{"formula": "Cr13Y3B2", "sg": "P6/mmm", "xc": "DFT (PBE)", "unit cell dimension a [Å]": 5.145, "length of lattice vector c [Å]": 10.91}
{"formula": "SnPb4S5", "sg": "I4/mmm", "xc": "DFT (PBEsol)", "crystallographic density Dx [g/cm^3]": 7.294, "nearest-neighbor distance averaged over all atoms [Å]": 2.906, "unit cell dimension a [Å]": 4.147, "length of lattice vector c [Å]": 29.33, "mean distance d_avg of the 6 nearest atoms from the S site [Å]": 2.933}
{"formula": "MgMn2F8", "sg": "I422", "xc": "PBE+U", "total magnetic moment per atom [μB/atom]": 0.00}
{"formula": "Ruddlesden-Popper PbBa2O4", "sg": "I4/mmm", "case": "at p = 20 GPa", "xc": "HSE06@PBE", "computed minimum vertical band gap [eV]": 3.724}
{"formula": "wurtzite CdTe", "case": "shear strain of +0.75% between the [0001] and [1-100] directions", "xc": "DFT (PBE)", "computed minimum vertical band gap [eV]": 0.644, "experiment": "CdTe (P63mc): band gap = 1.47 eV (film, UV-Vis absorption)"}
{"formula": "ZnNa6Sb2", "sg": "C2/m", "xc": "DFT (PBEsol)", "cell volume per atom [A^3/atom]": 27.8}
{"formula": "Ni2Sr3Ge4O14", "sg": "C2", "xc": "PBE+U", "largest single-site spin moment (m_max) [μ_B]": 1.830}
{"formula": "Pb2SSe", "case": "sheet, +1% biaxial strain in its plane", "xc": "DFT (r2SCAN)", "remark": "doubtful", "hole effective mass (harmonic mean over directions) [mₑ]": 0.212}
{"formula": "AsNbO4", "sg": "Cmmm", "xc": "DFT (LDA)", "heat of formation [eV/atom]": -2.17}
{"formula": "ScInN2", "sg": "P3m1", "xc": "DFT (PBE)", "bulk modulus [GPa]": 129}
{"formula": "VPbO2Se", "sg": "P4/mmm", "xc": "DFT (PBEsol)", "cell volume per atom [A^3/atom]": 15.4}
{"formula": "Heusler SnAg2Li", "xc": "LDA+SOC", "average DOS within approximately ±0.2 eV of the Fermi level [states/eV per atom]": 0.245, "average Fermi velocity [10⁵ m/s]": 11.30}